Calculated properties

[r²SCAN] 3C-silicon carbide, +1.5% biaxial strain in the (110) plane: cell volume per atom = 10.6 Å3/atom; vs experiment: unstrained SiC (F-43m): volume = 10.35 Å³/atom (diffraction)
[B1WC] ScGaAlN3 (Imm2), -1% biaxial strain in the (001) plane: computed Eg = 2.75 eV
[HISS] PtTeSe (P3m1) (remark: doubtful: it relaxed to a cell whose proportions differ from the given one's by over 8%): cell volume per atom = 25.5 Å3/atom
[SevenNet-l3i5 (machine-learned potential)] WCr2 (Fd-3m) (remark: without LO-TO splitting): highest Γ-point phonon frequency = 275 cm-1
[DD-r2SCANH] CsBrF2 (Pnnm), +1.5% biaxial strain in the (010) plane, other dimensions held: computed Eg = 8.04 eV
[r²SCAN] LaCoAl (C2/m): ΔHf = -0.33 eV/atom
[PET-OMat-S (machine-learned potential)] W2CuNi (P4/mmm) (remark: without LO-TO splitting): highest Γ-point phonon frequency = 234 cm-1
[LDA] LaLu2Cu (P4mm): ΔHf = -0.02 eV/atom